tungsten trisulfide (WS₃) [Cmcm]; PBEsol; theoretical band gap: 0.00 eV
GaAl2B3N6 [P3m1], at 2 GPa; rev-vdW-DF2; theoretical band gap: 0.00 eV
LaSc₂N₃ [P3̄m1]; HSE06 (remark: doubtful: the step to a band edge, which was taken from another method's bands, may not hold here); theoretical band gap: 0.47 eV
lanthanum copper oxysulfide (LaCuOS) [P4/nmm]; HSE06; theoretical band gap: 2.93 eV; vs measured: band gap 3.14 eV (tetragonal layered LaCuOS-type, powder, optical absorption edge)